First-principles data

CoFeNi [P2/m], -1.6% axial strain in the [001] direction
functional: MACE-MPA-0 (machine-learned potential)
V/N: 11.3 Å^3/atom

C₂N₅Ti₇ [C2/m], C2/m atomic arrangement with 43% mixed pairs
functional: DFT (PBEsol)
V/N: 9.5 Å^3/atom

Al₃O₆V [R3], (0001) in-plane biaxial strain of -1%
functional: DFT (PBE)
V/N: 9.1 Å^3/atom

GaS₃Sc [P3m1], at 1.5 gigapascals
functional: MACE-MPA-0+D3(BJ) (machine-learned potential)
V/N: 20.3 Å^3/atom

germanium tetrabromide (GeBr₄) [P4̄3m], (001) in-plane biaxial strain of +4.5%
functional: DFT-LDA
V/N: 33.7 Å^3/atom
measured: unstrained GeBr4 (P21/c): volume 34.68 Å³/atom (93 K, diffraction)

LuRbSe₂ [R3̄m], -1.5% axial strain in the [0001] direction
functional: DFT (PBE)
V/N: 29.7 Å^3/atom
measured: unstrained LuRbSe2 (R-3m): volume 29.06 Å³/atom (153 K, diffraction)

AlSe₂Tl [I4/mcm]
functional: DFT (PBEsol)
V/N: 25.3 Å^3/atom

alpha-quartz silica
functional: non-SCC DFTB (tight binding)
V/N: 12.3 Å^3/atom
measured: volume 12.58 Å³/atom (diffraction)

Ga₃InS₂Se₂ [P3m1], +3% axial strain in the [11̄00] direction
functional: DFT-LDA
V/N: 23.4 Å^3/atom

AgBa₆In [P6̄m2], at 0.5 gigapascals
functional: MACE-MPA-0 (machine-learned potential)
V/N: 43.9 Å^3/atom

C₂Ge₂Si₃Ta [Pm]
functional: DFT (PBEsol)
V/N: 15.4 Å^3/atom

PdTi [R3̄m]
functional: PET-MAD-S 1.6 (machine-learned potential)
V/N: 15.5 Å^3/atom
measured: PdTi (Pm-3m): volume 16.08 Å³/atom (diffraction)